orthorhombic dicobalt carbide (Pnnm, No. 58)
functional: r²SCAN
remark: without LO-TO splitting
highest zone-center phonon frequency: 686 cm⁻¹

LiInSeTe (R3m)
functional: HSE06
remark: doubtful: it includes the strain energy of another functional's geometry
formation energy: -0.85 eV per atom

rhombohedral Si₄As₇N (R3, No. 146)
functional: GGA-PBEsol
lowest optical phonon at the zone centre (negative if imaginary): 94.02 cm⁻¹

monoclinic Cd₂Sn₂As₂BiSb (C2, No. 5)
functional: PBEsol+D3(BJ)
remark: doubtful: it includes the strain energy of another functional's geometry
formation energy: 0.09 eV per atom

GaAl2N2Sb (P21)
functional: r²SCAN
formation energy: -0.61 eV per atom

monoclinic In₂BiSbSe₄Te₂ (Cm, No. 8)
functional: rVV10
volume: 29.9 Å³ per atom

Sc4C2SSe (P-6m2)
functional: LDA
density of states within about 0.2 eV of the Fermi level: 0.109 states/eV per atom

Sn7S5Se2 (R-3m)
functional: r²SCAN
formation energy: -0.41 eV per atom

trigonal In₆P₂As₃Sb (P3m1, No. 156)
functional: GGA-PBEsol
volume: 28.2 Å³ per atom

orthorhombic Sc₂Cu₂Zn (Immm, No. 71)
functional: WC
remark: doubtful: it includes the strain energy of another functional's geometry
formation energy: -0.29 eV per atom

tetragonal AuCu₂In (I4̄m2, No. 119)
functional: r²SCAN
lowest optical phonon at the zone centre (negative if imaginary): 82.55 cm⁻¹

trigonal NaSrInF₆ (P312, No. 149), at a pressure of 2.5 GPa
functional: r²SCAN
lowest optical phonon at the zone centre (negative if imaginary): 41.64 cm⁻¹
mean electronic relative permittivity: 2.044
long-wavelength refractive index (mean over directions): 1.430
birefringence (extraordinary less ordinary index): -0.010

cubic TiMo₃ (Fm3̄m, No. 225)
functional: HSE06
volume: 15.3 Å³ per atom

tetragonal TaCo₂Ga (I4/mmm, No. 139)
functional: HSE06
net magnetic moment: 0.50 μB per atom

rhombohedral ordered Hg₀.₂₅Zn₀.₇₅Se₀.₅Te₀.₅ (R3m, No. 160), [11̄00] axis strained by +2%, remaining dimensions unchanged
functional: CAM-B3LYP+SOC
calculated band gap: 2.40 eV

HfZrO (P3m1), +3.6% shear strain between [0001] and [1-100]
functional: LDA
density of states within about 0.2 eV of the Fermi level: 0.301 states/eV per atom
mean Fermi velocity: 4.910 10⁵ m/s
energy relative to the unstrained cell: 6.015 meV/atom
shear stress: 3.517 GPa

cubic Be₄IrAl (F4̄3m, No. 216)
functional: PET-OMAD-S (machine-learned potential)
remark: without LO-TO splitting
highest zone-center phonon frequency: 773 cm⁻¹

monoclinic CsZnAs (C2/m, No. 12), at a pressure of 4 GPa
functional: GGA-PBEsol
volume: 27.2 Å³ per atom

trigonal CsScCdF₆ (P312, No. 149)
functional: LDA
volume: 18.8 Å³ per atom

Mn2SiMoC4 (P3m1)
functional: PET-OMat-S (machine-learned potential)
formation energy: 0.29 eV per atom

rhombohedral MnFe₂Ni (R3̄m, No. 166)
functional: rev-vdW-DF2
density of states within about 0.2 eV of the Fermi level: 1.371 states/eV per atom
mean Fermi velocity: 2.107 10⁵ m/s
spin polarisation near the Fermi level: -18.19 %
largest spin moment on one atom: 2.660 μB

hexagonal ScTa₅ (P6̄2m, No. 189)
functional: PET-OMAD-S (machine-learned potential)
formation energy: 0.26 eV per atom

rhombohedral Pb₄SnSe₂Te₃ (R3m, No. 160)
functional: r²SCAN
lattice constant a: 4.496 Å
lattice constant c: 55.04 Å
density: 7.694 g/cm³
mean distance to the nearest neighbour: 3.151 Å
shortest distance from Sn to its first shell of neighbours: 3.164 Å
longest distance from Sn to its first shell of neighbours: 3.190 Å

cubic zinc indium selenide (Fd3̄m, No. 227)
functional: r2SCAN+D3(BJ)-ATM
calculated smallest direct gap: 0.936 eV
expt.: ZnIn2Se4 (alloy, I-42m): smallest direct gap = 1.82 eV

Hf2ZrNbN4 (P3m1)
functional: MACE-MPA-0 (machine-learned potential)
volume: 11.5 Å³ per atom

monoclinic strontium metatantalate (C2/m, No. 12)
functional: r²SCAN
calculated band gap: 4.63 eV
expt.: SrTa2O6 (phase not stated): band gap = 4.4 eV (powder)

cubic Cs₂RbRhCl₆ (Fm3̄m, No. 225), strained +4.5% in shear between [110] and [001]
functional: r²SCAN
mean electronic relative permittivity: 2.917
long-wavelength refractive index (mean over directions): 1.708

monoclinic ordered ZnSiP₀.₅As₁.₅ (C2, No. 5)
functional: GGA-PBEsol
formation energy: -0.21 eV per atom

orthorhombic Ga₂S₂Se (Imm2, No. 44)
functional: r2SCAN+D3(BJ)
remark: doubtful: it includes the strain energy of another functional's geometry
formation energy: -0.81 eV per atom

monoclinic ordered CaCu₂Se₁.₅S₀.₅ (Cm, No. 8)
functional: r2SCAN-L
remark: doubtful: it includes the strain energy of another functional's geometry
formation energy: -0.94 eV per atom

orthorhombic Cu₂CdTiS₂Se₂ (Fmm2, No. 42), fixed Cu₂ZnTiS₂Se₂ cell
functional: LDA+U
calculated smallest direct gap: 0.893 eV

tetragonal ScPd₂Ag (P4/mmm, No. 123)
functional: PET-OMat-S (machine-learned potential)
shear modulus (Hill average): 51.29 GPa
Young's modulus (Hill average): 135.6 GPa
elastic constant C11: 170.9 GPa
elastic constant C12: 95.17 GPa
elastic constant C13: 107.4 GPa
elastic constant C33: 179.0 GPa